{"formula": "Co1 O3 Tc1", "sg": "R-3", "xc": "r2SCAN+U", "net magnetization [μ_B/atom]": 0.00}
{"formula": "Br6 Mn1 Ru1", "sg": "C2", "case": "double counting: following, kelvin: 600", "xc": "PBEsol+DMFT at 600 K, paramagnetic", "paramagnetic DFT+DMFT gap [eV]": 0.3, "max. long-lived local moment mz (DMFT, PM phase) [Bohr magnetons]": 4.8, "largest unscreened (instantaneous) local moment along one axis within DMFT [Bohr magnetons]": 4.80}
{"formula": "Ba1 H1 Mg1 N1", "sg": "P4/nmm", "xc": "G0W0@r2SCAN", "calculated direct–fundamental quasiparticle gap difference (G₀W₀, electron–hole interaction neglected) [eV]": 0.04}
{"formula": "C15 LaRh2", "xc": "r2SCAN meta-GGA", "E_form [eV/atom]": -0.73}
{"formula": "N2 Ta3 Zr1", "sg": "P4mm", "case": "treated as non-magnetic", "xc": "r2SCAN meta-GGA", "mean atomic volume [A^3/atom]": 13.8}
{"formula": "Be2 H7 Li2 Na1", "sg": "I4/mmm", "xc": "r2SCAN meta-GGA", "frequency of the lowest-lying optic mode at the zone centre [cm⁻¹]": -694, "highest Γ-point phonon frequency without LO–TO splitting [cm⁻¹]": 1689}
{"formula": "Be1 C1 O3", "sg": "Ama2", "xc": "a fit to the RPA's screening (on r2SCAN's bands)", "inverse screening radius [Å⁻¹]": 1.42}
{"formula": "Cr2 H3 O6 V1", "sg": "Pmn2_1", "xc": "r2SCAN+U+rVV10", "largest site-resolved magnetic moment [Bohr magnetons]": 2.41, "saturation magnetic polarisation Js [T]": 0.00, "magnetic energy difference ΔE = E_other − EFM (lowest-energy other order) [meV per magnetic atom]": -8}
{"formula": "M'-LuTaO4", "sg": "P2/c", "xc": "r2SCAN meta-GGA", "calculated minimum direct energy gap [eV]": 4.96}
{"formula": "Cu1 O5 Pb4", "sg": "C2/m", "xc": "r2SCAN meta-GGA", "E_form [eV/atom]": -1.10}
{"formula": "KFeI4", "sg": "P4/nbm", "xc": "r2SCAN meta-GGA", "ρ [g/cm^3]": 3.82, "energy above the lowest-energy combination of other phases [meV per atom]": 31, "cohesive energy Ec [eV/atom]": 2.55}
{"formula": "CoF3·2H2O", "sg": "C2/m", "xc": "r2SCAN+rVV10", "ρ [g/cm^3]": 2.81, "energy above the lowest-energy combination of other phases [meV per atom]": 15, "cohesive energy Ec [eV/atom]": 3.80}
{"formula": "Ti3BeC", "sg": "Pm-3m", "xc": "r2SCAN meta-GGA", "net magnetization [μ_B/atom]": 0.00}
{"formula": "Be4 Hg1 S5", "sg": "I-4", "xc": "r2SCAN+rVV10", "mean atomic volume [A^3/atom]": 16.1}
{"formula": "Ag1 F6 Pd1", "sg": "P-1", "xc": "r2SCAN+rVV10", "ρ [g/cm^3]": 5.33, "energy above the lowest-energy combination of other phases [meV per atom]": -44, "cohesive energy Ec [eV/atom]": 3.05}
{"formula": "In2 Mg1 S4", "sg": "P3m1", "lab value": "In2 Mg1 S4 (Fd-3m): volume = 21.80 Å³/atom (diffraction)", "xc": "r2SCAN meta-GGA", "mean atomic volume [A^3/atom]": 24.4}
{"formula": "Co7Ga", "sg": "P-6m2", "xc": "r2SCAN meta-GGA", "mean atomic volume [A^3/atom]": 11.0}
{"formula": "Np1 Se5 U1", "sg": "P4_2mc", "case": "temperature: 300", "xc": "PET-OMat, anharmonic (SCPH), on a structure that the potential relaxed and DFT didn't", "static ω_min in the supercell (SCPH, ML potential, T = 300 K) [cm⁻¹]": 19, "static frequency of the softest cell-doubling mode at 300 K (SCPH, machine-learned potential) [cm⁻¹]": 19, "lattice anharmonicity σ from SCPH calculations at 300 K with a machine-learned force field": 0.25, "SCPH phonon free energy at 300 K using a machine learning interatomic potential [meV per atom]": -52.5, "dynamical stabilization temperature (SCPH, machine-learned potential) [K]": 0.0}
{"formula": "LiGe2VO6", "sg": "P-1", "xc": "r2SCAN+U", "net magnetization [μ_B/atom]": 0.00}
{"formula": "tetragonal BiOCl", "sg": "P4/nmm", "lab value": "volume = 18.52 Å³/atom (diffraction)", "xc": "HSE06+D3", "mean atomic volume [A^3/atom]": 18.0}
{"formula": "TiCrH4", "sg": "I41/amd", "xc": "r2SCAN meta-GGA", "mean atomic volume [A^3/atom]": 6.9}
{"formula": "orthorhombic Ta3N5", "xc": "DFT (PBE)", "calculated band gap Eg [eV]": 1.25}
{"formula": "Cl3 Tl1", "sg": "C2/m", "xc": "r2SCAN+rVV10", "calculated minimum direct energy gap [eV]": 2.58}
{"formula": "F2 Pd1", "sg": "Immm", "lab value": "F2 Pd1 (P42/mnm): volume = 13.87 Å³/atom (diffraction)", "xc": "r2SCAN meta-GGA", "mean atomic volume [A^3/atom]": 14.7}